DFT results

According to MACE-MPA-0 (machine-learned potential), GaO₂SSb in P4mm has a V/N of 16 Å³/atom.
At the DFT (PBEsol) level, Cd₃SeSn₂Te₄ in Imm2 shows a V/N of 28 Å³/atom.
Experimentally, C4H6I2N2Zn (Cmcm) has a volume of 17.37 Å³/atom (220 K, diffraction). According to DFT-LDA, C₄H₆I₂N₂Zn in Cmcm has a V/N of 16 Å³/atom.
According to r2SCAN meta-GGA, AgBiCu₂F₈ in I-4 (-3.6% strain applied along the [110] axis) has a V/N of 13 Å³/atom.
At the PET-OMat-S (machine-learned potential) level, Ge3SeTe2 in Pmmn (+1.2% uniaxial strain along [100]) shows a V/N of 27 Å³/atom.
As measured, C18H16N4O2 (P-1) at ambient pressure has a volume of 9.82 Å³/atom (293 K, diffraction). At the r2SCAN+D3(BJ) level, C₁₈H₁₆N₄O₂ in P-1 (4 GPa) shows a V/N of 8 Å³/atom.
According to r2SCAN meta-GGA, Ir₂MgSc₄ in R-3m has a V/N of 20 Å³/atom.
At the SevenNet-l3i5 (machine-learned potential) level, F₆NiRb in R-3m shows a V/N of 16 Å³/atom.
At the PET-MAD-S 1.6 (machine-learned potential) level, BCl₄Na in Cmcm shows a V/N of 24 Å³/atom.
At the r2SCAN meta-GGA level, Ba₅LiZn₄ in P4/mmm shows a V/N of 36 Å³/atom.
According to r2SCAN+rVV10, NiRu₅W₂ in Amm2 has a V/N of 14 Å³/atom.
In the lab, Ni2CuSn (Fm-3m) shows a volume of 13.05 Å³/atom (diffraction). At the MS1 level, Ni2CuSn in Fm-3m shows a V/N of 13 Å³/atom.
According to r2SCAN meta-GGA, Lu3NbO7 in Pnma has a V/N of 13 Å³/atom.
At the SevenNet-0 (machine-learned potential) level, La2Ti2HfZrPt4 in C222 (remark: doubtful: it relaxed to a cell whose proportions differ from the given one's by over 8%) shows a V/N of 23 Å³/atom.
At the HSEsol level, AsS₄Sc₄ in C2/m shows a V/N of 20 Å³/atom.
According to rev-vdW-DF2, Nb₂PtSe₆ in C2/m (biaxial ε_∥ = +1.6%, (010) plane) has a V/N of 23 Å³/atom.
At the DFT (PBEsol) level, CdHg5SSe5 in P3m1 shows a V/N of 28 Å³/atom.
At the HSE06 hybrid DFT level, Ni6Al5Ga in Cmmm shows a V/N of 12 Å³/atom.
At the SevenNet-l3i5 (machine-learned potential) level, InLuSc₂Se₈Tl₄ in C2/m (1 GPa) shows a V/N of 27 Å³/atom.
At the r2SCAN meta-GGA level, Cu₂GeTe₃ in Immm shows a V/N of 22 Å³/atom.
At the r2SCAN meta-GGA level, Co₂Ni₈Pt in C2/m shows a V/N of 11 Å³/atom.
At the rigid-ion Morse (force field) level, BaSrZr2O6 in P4/mmm shows a V/N of 15 Å³/atom.
In the lab, IrPb (P63/mmc) shows a volume of 19.21 Å³/atom (diffraction). At the PET-OMAD-S (machine-learned potential) level, IrPb in Cmcm shows a V/N of 21 Å³/atom.
As measured, SeZn (P63mc) has a volume of 22.39 Å³/atom (diffraction). At the SOGGA11 level, hexagonal SeZn shows a V/N of 24 Å³/atom.